Computed values

1. InGaAlAs3 (space group Cc): PBEsol isotropic shear modulus μ (Hill approximation) 35.63 GPa, Hill Young's modulus E_H 90.46 GPa, Poisson's ratio (Hill) 0.270, empirically estimated Vickers hardness 5.380 GPa, polycrystalline longitudinal sound velocity 4.776 km s⁻¹
2. Te2SeSO8 (space group #8), +2% isotropic strain within the (010) plane: HSE06 calculated band-gap energy 4.24 eV
3. Mg3Cd3S4Te2 (space group P3m1): PBEsol second-order elastic constant C13 34.63 GPa, second-order elastic constant C33 82.83 GPa, second-order elastic constant C44 11.88 GPa, Poisson's ratio (Hill) 0.362, polycrystalline longitudinal sound velocity 4.138 km s⁻¹, isotropic aggregate V_S 1.925 km s⁻¹
4. Ge7S3Se4 (space group R3m): r²SCAN (remark: doubtful: it relaxed to a cell whose proportions differ from the given one's by over 8%) volume per atom 22.8 Å3/atom
5. Fe2CrCSn (space group #123), under uniaxial strain of +3% in the [001] direction: PET-OMat-S (machine-learned potential) strain energy per atom 8.344 meV atom⁻¹, applied uniaxial stress (σ > 0 for tension) 7.195 GPa
6. AgCd2GaTe4 (space group #121): LDA (remark: doubtful: the gap is so narrow that the bands may be inverted) hole effective mass (harmonic mean over directions) 0.085 m_e
7. RhCuAl4 (space group #156): HSE06 calculated band-gap energy 0.00 eV
8. VWN (space group #74): r²SCAN+SOC electronic DOS in a window of about ±0.2 eV centered on the Fermi energy 0.429 states/eV per atom
9. Ca2Sb (space group #129): r²SCAN+SOC E_f -0.95 eV atom⁻¹
10. V6Sn2O (space group #164), lattice fixed to that of Ti6Sn2O: PBEsol calculated band-gap energy 0.00 eV
11. BaCaPdO4 (space group #10): MACE-MPA-0 (machine-learned potential) isotropic aggregate V_S 2.836 km s⁻¹, θ_D from elastic constants 365.9 K
12. Hg7Cu (space group #69), lattice fixed to that of Ag7Cu: PBEsol calculated band-gap energy 0.00 eV
13. InBiO4 (space group #13): r²SCAN lowest zone-center optical phonon frequency (negative if imaginary) 105.4 cm-1
14. Pb2Ge3 (space group #12): PBEsol volume per atom 29.5 Å3/atom
15. MgTe (space group #166), under uniaxial strain of -2% in the [11-20] direction: r²SCAN+D4 volume per atom 33.2 Å3/atom [experimental value: unstrained MgTe (P63mc): volume 33.00 Å³/atom (diffraction)]
16. ScSbO4 (space group #65): HSE06 calculated band-gap energy 3.38 eV